Calculated properties

Q: What does PET-MAD-S 1.6 (machine-learned potential) give for Y₃AgAl₅ (P-62m, hexagonal) (remark: without LO-TO splitting)?
A: The highest optical phonon frequency at Γ is 290 cm-1.

Task: estimate the EAM (force field) result for chi-WCo₃ (-1% equibiaxial strain in (0001)) (remark: without LO-TO splitting).
Answer: highest optical phonon frequency at Γ 297 cm-1

Q: What does HSE06 give for NiAgTe (P4/nmm) (remark: without LO-TO splitting)?
A: The highest optical phonon frequency at Γ is 185 cm-1.

Task: estimate the PBEsol result for K₂CaH₃F (Immm, orthorhombic) (remark: without LO-TO splitting).
Answer: highest optical phonon frequency at Γ 1276 cm-1

Q: What does r²SCAN give for K₂AuCuTe₂ (P-6m2, hexagonal) (remark: without LO-TO splitting)?
A: The highest optical phonon frequency at Γ is 146 cm-1.

As measured, unstrained C (hexagonal graphite, P63/mmc) has a highest zone-centre phonon of 1588 cm⁻¹ (infrared spectroscopy).
Q: What does LDA give for graphite (carbon) (P6₃/mmc, hexagonal) (applied [11-20]–[0001] shear of +2.4%) (remark: doubtful: the differences between the cells may be largely numerical noise or rounding; without LO-TO splitting)?
A: The highest optical phonon frequency at Γ is 1616 cm-1.

Task: estimate the MACE-MPA-0 (machine-learned potential) result for YPdCu₄ (R3m, rhombohedral) (keeping the YPdAu₄ lattice) (remark: without LO-TO splitting).
Answer: highest optical phonon frequency at Γ 169 cm-1

Q: What does r²SCAN+rVV10 give for PdGeS₄ (P2/m, monoclinic) (remark: without LO-TO splitting)?
A: The highest optical phonon frequency at Γ is 362 cm-1.

Q: What does HSE06 give for WO₃ (tungsten trioxide) (P-42₁m, tetragonal) (-2.25% equibiaxial strain in (100)) (remark: without LO-TO splitting)?
A: The highest optical phonon frequency at Γ is 1086 cm-1.

Task: estimate the PBEsol result for ordered Ge₀.₆Si₀.₄ (R-3m, rhombohedral) (+3% equibiaxial strain in (0001)) (remark: without LO-TO splitting).
Answer: highest optical phonon frequency at Γ 436 cm-1

Q: What does PET-OMat-S (machine-learned potential) give for HfAuAl (P6₃/mmc, hexagonal) (remark: without LO-TO splitting)?
A: The highest optical phonon frequency at Γ is 305 cm-1.

Q: What does MACE-MPA-0 (machine-learned potential) give for Pd10MgZn (C2/m) (remark: without LO-TO splitting)?
A: The highest optical phonon frequency at Γ is 243 cm-1.

Task: estimate the HSE06 result for Ag₂CdGeS₄ (I-42m, tetragonal) (+2% [100] uniaxial strain, lateral dimensions fixed) (remark: without LO-TO splitting).
Answer: highest optical phonon frequency at Γ 371 cm-1

Task: estimate the r²SCAN result for KTlPb₂Cl₆ (R3, rhombohedral) (+2% equibiaxial strain in (10-10)) (remark: without LO-TO splitting).
Answer: highest optical phonon frequency at Γ 233 cm-1

Q: What does r²SCAN give for Sr₂Pb₄Te₅S (C2/m, monoclinic) (keeping the Sr₂Sn₄Te₅S lattice) (remark: without LO-TO splitting)?
A: The highest optical phonon frequency at Γ is 211 cm-1.

Task: estimate the rev-vdW-DF2 result for BaSe3 (P4/mbm) (remark: without LO-TO splitting).
Answer: highest optical phonon frequency at Γ 182 cm-1

Task: estimate the BEEF-vdW result for ZnSiO₃ (zinc metasilicate) (P-1, triclinic) (remark: without LO-TO splitting).
Answer: highest optical phonon frequency at Γ 927 cm-1

Q: What does HSE06 give for KHI₂ (I4/mcm, tetragonal) (remark: without LO-TO splitting)?
A: The highest optical phonon frequency at Γ is 687 cm-1.

Task: estimate the HSE06 result for Ru2Al3 (I4/mmm) (+1.12% shear strain between [100] and [001]) (remark: without LO-TO splitting).
Answer: highest optical phonon frequency at Γ 422 cm-1

Q: What does PET-MAD-S 1.6+D3(BJ) (machine-learned potential) give for AlAsO₄ (aluminum arsenate) (Cmmm, orthorhombic) (remark: without LO-TO splitting)?
A: The highest optical phonon frequency at Γ is 858 cm-1.

Task: estimate the SOGGA result for RaCaSe₂ (R-3m, rhombohedral) (remark: without LO-TO splitting).
Answer: highest optical phonon frequency at Γ 201 cm-1

Q: What does PET-MAD-S 1.6 (machine-learned potential) give for CaYIr₂Ga (Imm2, orthorhombic) (remark: without LO-TO splitting)?
A: The highest optical phonon frequency at Γ is 228 cm-1.

Q: What does PET-OMat-S (machine-learned potential) give for WCoCu (Imm2, orthorhombic) (keeping the WCoPt lattice) (remark: without LO-TO splitting)?
A: The highest optical phonon frequency at Γ is 205 cm-1.

Q: What does r²SCAN give for MgCd₂S₃ (P3m1, trigonal) (-2% equibiaxial strain in (0001)) (remark: without LO-TO splitting)?
A: The highest optical phonon frequency at Γ is 387 cm-1.

Task: estimate the PBEsol result for Rb₂HfIBr₅ (I4mm, tetragonal) (applied [110]–[001] shear of +2.25%) (remark: without LO-TO splitting).
Answer: highest optical phonon frequency at Γ 198 cm-1

Q: What does PET-OMat-S (machine-learned potential) give for Sr₂Ru₂NiIrAs₄ (C222, orthorhombic) (-1.2% equibiaxial strain in (010)) (remark: without LO-TO splitting)?
A: The highest optical phonon frequency at Γ is 271 cm-1.

Q: What does r²SCAN give for Sr₂Fe₂OS₂Cl₂ (I4/mmm, tetragonal) (+2% [001] uniaxial strain, lateral dimensions fixed) (remark: without LO-TO splitting)?
A: The highest optical phonon frequency at Γ is 352 cm-1.

Q: What does HSE06 give for AgAlSe₂ (silver aluminum selenide) (P3m1, trigonal) (ε_[1-100] = +0.75%, uniaxial) (remark: without LO-TO splitting)?
A: The highest optical phonon frequency at Γ is 366 cm-1.

Task: estimate the HSE06 result for Ag3VTe4 (P-43m) (-1% biaxial strain in the (110) plane) (remark: without LO-TO splitting).
Answer: highest optical phonon frequency at Γ 270 cm-1

Task: estimate the CHGNet 0.3.0 (machine-learned potential) result for Fe₅NiGa₂ (I4/mmm, tetragonal) (-3% equibiaxial strain in (100)) (remark: without LO-TO splitting).
Answer: highest optical phonon frequency at Γ 242 cm-1

Q: What does PET-OMAD-S (machine-learned potential) give for SrCaSn2N4 (P4mm) (remark: without LO-TO splitting)?
A: The highest optical phonon frequency at Γ is 703 cm-1.

Q: What does r²SCAN+rVV10 give for 2H-niobium diselenide (P6₃/mmc, hexagonal) (remark: without LO-TO splitting)?
A: The highest optical phonon frequency at Γ is 300 cm-1.